When ordered W$_{0.25}$Mo$_{0.75}$SSe (space group Pm) (under biaxial strain of -2% in the (001) plane) is calculated with rev-vdW-DF2, the hole mass (harmonic mean over directions) is 1.134 m_e, the energy relative to the unstrained cell is 12.63 meV/atom and the mean in-plane stress, positive in tension is -5.264 GPa. We ran DFT (PBEsol) on ordered Cd$_{0.5}$Zn$_{0.5}$O (space group P3m1) (ε_[0001] = -3%, uniaxial) and found that its energy relative to the unstrained cell is 4.079 meV/atom and its uniaxial stress, positive in tension is -2.865 GPa. When NbSSe (space group P$\bar{6}$m2) (ε_[0001] = +3%, uniaxial) is calculated with PBE+D3(BJ), the energy relative to the unstrained cell is 2.650 meV/atom and the uniaxial stress, positive in tension is 1.527 GPa. When WMoS4 (space group Cc) is calculated with rev-vdW-DF2, the formation energy is -1.01 eV per atom. When ordered Ni$_{2}$In$_{0.5}$Ga$_{0.5}$ (space group P$\bar{6}$m2) is calculated with MACE-MPA-0 (machine-learned potential) (remark: without LO-TO splitting), the highest zone-center phonon is 267 cm⁻¹. We ran DFT (PBEsol) on Ge7Si3 (space group R3m) and found that its formation energy is 0.01 eV per atom. When LaTaO4 (space group Cmmm) is calculated with LAK, the formation energy is -3.39 eV per atom. We ran PET-OMat-S (machine-learned potential) on Li$_{2}$CO$_{3}$ (space group C2/c) and found that its volume is 9.1 Å³ per atom. As measured, it has a volume of 9.74 Å³/atom (diffraction). When Mo2S3Se (space group Pmn21) is calculated with DFT-LDA, the theoretical band gap is 0.69 eV. In the lab, Mo2S3Se (alloy, P63/mmc) shows an optical gap of 1.79 eV (1 layer, photoluminescence). When Sc$_{2}$Ge$_{2}$Te$_{5}$ (space group P$\bar{3}$m1) is calculated with PBE0, the theoretical band gap is 1.76 eV. When RuCoNiSi$_{6}$ (space group P3m1) is calculated with DFT (PBE), the density of states within about 0.2 eV of the Fermi level is 0.368 states/eV per atom. We ran DFT (PBE) on BaAl$_{2}$TiO$_{6}$ (space group I$\bar{4}$2m) and found that its formation energy is -2.66 eV per atom. When Ba$_{2}$TiPbO$_{6}$ (space group Fm$\bar{3}$m) is calculated with DFT (PBE) (remark: doubtful: it includes the strain energy of another functional's geometry), the formation energy is -2.42 eV per atom. We ran r2SCAN meta-GGA on Pd2PtNiSi4 (space group Pm) and found that its density is 8.470 g/cm³, its mean distance to the nearest neighbour is 2.376 Å, its lattice constant a is 5.465 Å, its lattice constant b is 3.471 Å, its lattice constant c is 5.984 Å and its β of the conventional cell is 90.15 °. When La$_{2}$Ag$_{4}$SnGa (space group R$\bar{3}$m) is calculated with DFT (PBE), the volume is 23.4 Å³ per atom. When CdSe (space group F$\bar{4}$3m) (using the CdS cell parameters) is calculated with DFT (PBEsol) (remark: without LO-TO splitting), the highest zone-center phonon is 209 cm⁻¹. Experimentally, unstrained CdSe (zincblende, F-43m) has a zone-centre TO phonon of 169 cm⁻¹ (300 K). We ran PBE+D3(BJ) on ZrS2 (space group P-3m1) (-1% biaxial strain in the (0001) plane) and found that its lowest optical phonon at the zone centre (negative if imaginary) is 158.0 cm⁻¹ and its mean electronic relative permittivity is 10.54. Measurements on unstrained ZrS2 (CdI2 type, P-3m1) find an electronic permittivity of 9.23 (in the basal plane, 298 K, infrared reflectance). When Mg$_{2}$ZnO$_{3}$ (space group C2/m) (ε$_{biax}$ = -3% in the (001) plane, all other strains zero) is calculated with DFT (PBEsol), the static dielectric constant is 11.4. We ran PET-MAD-S 1.6 (machine-learned potential) on WMo$_{2}$C$_{3}$ (space group P$\bar{6}$m2) (ε_[1$\bar{1}$00] = -1%, uniaxial) and found that its volume is 10.4 Å³ per atom. When hcp Lu is calculated with DFT (PBE), the volume is 29.1 Å³ per atom. In experiments on it, the volume is 29.69 Å³/atom (diffraction). We ran TPSS on rocksalt HfN and found that its density of states within about 0.2 eV of the Fermi level is 0.306 states/eV per atom, its mean Fermi velocity is 10.84 10⁵ m/s, its shear modulus (Hill average) is 162.8 GPa, its Young's modulus (Hill average) is 409.2 GPa, its elastic constant C11 is 625.2 GPa and its elastic constant C12 is 107.7 GPa. When it is measured, the shear modulus is 202 GPa (cubic), the Young's modulus is 530 GPa (fcc), the C11 is 679 GPa (rock salt) and the C12 is 119 GPa (295 K, neutron scattering). We ran PET-MAD-S 1.6 (machine-learned potential) on VN (space group P4/nmm) and found that its formation energy is -1.20 eV per atom. Measurements on VN (B1, Fm-3m) find a formation enthalpy of -217.3 kJ/mol. We ran DFT (PBEsol) on ordered ZnS$_{0.5}$Se$_{0.5}$ (space group R3m) (at a pressure of 1 GPa) and found that its electron effective mass is 0.13 electron masses. We ran PET-MAD-S 1.6 (machine-learned potential) on Ge3C (space group P3m1) and found that its formation energy is 0.56 eV per atom.